Simulation summary

## tetragonal Hf2Ge (I4/mcm), (001) biaxial strain, ε = -2%
r2SCAN meta-GGA results
calculated band gap: 0.00 eV
experimental value: unstrained Hf2Ge (I4/mcm): band gap 0 eV (metallic, no gap)

## ZnMoN2 (P63mc), +2% biaxial strain in the (10-10) plane
PBEsol+DMFT results
calculated band gap: 0.34 eV

## orthorhombic MoW2Ta (Immm)
HSE06 hybrid DFT results
calculated band gap: 0.00 eV

## beta-GaSe (P6_3/mmc), (10-10) biaxial strain, ε = -1%
r2SCAN meta-GGA results
calculated band gap: 1.54 eV
experimental value: unstrained GaSe (P63/mmc): band gap 2.0 eV

## Ba3P2S8 (R-3m)
DFT (PBEsol) results
calculated band gap: 1.46 eV

## SrYPb4 (I-4m2)
DFT (PBEsol) results
calculated band gap: 0.00 eV

## CCl4 (I-42m)
HSE06+D3 results
calculated band gap: 6.19 eV

## rhombohedral Mo2SSeTe2 (R3m)
HSE06 hybrid DFT results
calculated band gap: 0.88 eV

## CeZrPd2Sb2 (P-3m1)
HSE06 hybrid DFT results
remark: not the ground state
calculated band gap: 0.00 eV

## monoclinic Ni8PtPdCo2 (C2/m)
HSE06 hybrid DFT results
calculated band gap: 0.00 eV

## orthorhombic Au2Ag2TeSe (Cmm2)
r2SCAN+D3(BJ) results
calculated band gap: 0.35 eV

## monoclinic La4Se3SPo2 (Cm)
HSE06 hybrid DFT results
calculated band gap: 2.18 eV

## CsSn2F5 (I4/mmm), on the lattice of CsPb2F5
HISS results
calculated band gap: 4.33 eV

## orthorhombic Ga6NP5 (Pmm2)
B3PW91 results
calculated band gap: 1.42 eV

## tetragonal Al4GaN2P3 (I-4m2), (001) biaxial strain, ε = -0.8%
DFT-LDA results
calculated band gap: 0.00 eV

## SiGe9 (Cm)
HSE06 hybrid DFT results
calculated band gap: 0.87 eV

## tetragonal ZnMgSrSi2 (I-4m2)
HSE06 hybrid DFT results
calculated band gap: 0.00 eV

## GeSnS2Se2 (Cm)
rVV10 results
remark: doubtful: it relaxed to a cell whose proportions differ from the given one's by over 8%
calculated band gap: 0.19 eV

## orthorhombic NiMnCo2B2 (Fmm2), +0.75% [001]/[100] shear strain
HSE06 hybrid DFT results
calculated band gap: 0.00 eV

## Li4CuSi (P4/mmm), on the lattice of Au4CuSi
HISS results
calculated band gap: 0.00 eV

## monoclinic SnHgCu2S2Te2 (C2)
r2SCAN meta-GGA results
calculated band gap: 0.00 eV

## cubic AlNiP (F-43m)
BLYP results
calculated band gap: 0.00 eV

## HfZr3SeTe7 (Pm)
rVV10 results
calculated band gap: 0.00 eV

## HfPtSn2S8 (C2/m)
DD-r2SCANH results
calculated band gap: 1.70 eV

## tetragonal GaAl3Fe4Ge4 (I4mm)
DFT-LDA results
calculated band gap: 0.00 eV

## B2 PdMn
HISS results
remark: not the ground state
calculated band gap: 0.00 eV
experimental value: PdMn (P4/mmm): band gap 0 eV (metallic, no gap)

## Li3PO4 (I-42m)
HSE06 hybrid DFT results
calculated band gap: 7.97 eV
experimental value: Li3PO4 (Pnma): optical gap 8.37 eV (single crystal, 78 K, optical absorption edge at K = 100 cm-1)

## LiZn2AlO4 (I-42m)
r2SCAN+rVV10 results
calculated band gap: 3.03 eV

## cubic InPdPtSc (F-43m)
optB88-vdW results
calculated band gap: 0.00 eV

## LaZrCo2Si2 (P-3m1)
AM05 results
calculated band gap: 0.00 eV

## triclinic GaAgGeSeS3 (P1), fixed NaGaGeSeS3 cell
HSE06 hybrid DFT results
calculated band gap: 2.52 eV

## rhombohedral Sn2HgZnO6 (R3)
QSGW results
calculated band gap: 2.92 eV